First-principles data

monoclinic potassium hexabromostannate, -1.5% (001) biaxial strain | SevenNet-l3i5 (machine-learned potential) | atomic volume: 36.3 Å³/atom
anatase titania (I4₁/amd, No. 141), [110] axis strained uniaxially by +2% | GFN1-xTB (tight binding) | atomic volume: 10.2 Å³/atom [experiment: unstrained TiO2 (I41/amd): volume 11.35 Å³/atom (298 K, diffraction)]
ordered In₀.₅Ga₀.₅Se₀.₅Te₀.₅ (P6̄m2, No. 187), +1% (0001) biaxial strain | DFT-LDA | atomic volume: 28.8 Å³/atom
C15 Al₂Ca | GGA-PBE | atomic volume: 21.5 Å³/atom [experiment: volume 21.49 Å³/atom (diffraction)]
stannous oxide (SnO), two-dimensional structure, uniaxial strain ε_xx = +1.5%, x ∥ shortest lattice vector | LDA (VWN) | electron band mass: 0.92 mₑ
Co₃Pt₃Fe₂ (P4mm, No. 99) | GGA-PBE | calculated energy band gap: 0.00 eV
Hf2NbTi2C5 (Imm2), +2% biaxial strain in the (001) plane, other dimensions held | r²SCAN | mean distance to the closest neighbouring atom: 2.244 Å | shortest C–X distance (X in the first shell): 2.202 Å | maximum distance from C to its first-shell neighbors: 2.327 Å
ZnSiN2 (P3m1) | GGA-PBE | electron band mass: 0.21 mₑ
Ge₇C (Amm2, No. 38) | r²SCAN | E_f: 0.33 eV atom⁻¹
MoSSe, two-dimensional structure, under an in-plane biaxial strain of +6% | GGA-PBEsol (remark: doubtful) | electron affinity χ: 4.64 eV
PbGe₃S₄ (Pm, No. 6), with the lattice vectors of PbGe₃Se₄ | rev-vdW-DF2 | electron band mass: 0.38 mₑ
CdPbSSe (P6₃mc, No. 186) | DFT-LDA | electron band mass: 0.27 mₑ
MgSiN2 (P3m1) | GGA-PBEsol | atomic volume: 10.9 Å³/atom
CrNbN₂ (P6̄m2, No. 187) | MACE-MPA-0 (machine-learned potential) | Voigt–Reuss–Hill shear modulus: 133.0 GPa | E_Hill: 343.4 GPa | C11: 442.5 GPa | C12: 138.7 GPa | C13: 169.4 GPa | C33: 682.3 GPa
WSiC₂ (P3m1, No. 156), ordered, space group P3m1, 25% unlike pairs | PET-OMat-S (machine-learned potential) | atomic volume: 11.7 Å³/atom
Mn₄CaSr₂O₈ (Cmmm, No. 65) | r²SCAN | highest spin magnetic moment among all atomic sites: 3.960 Bohr magnetons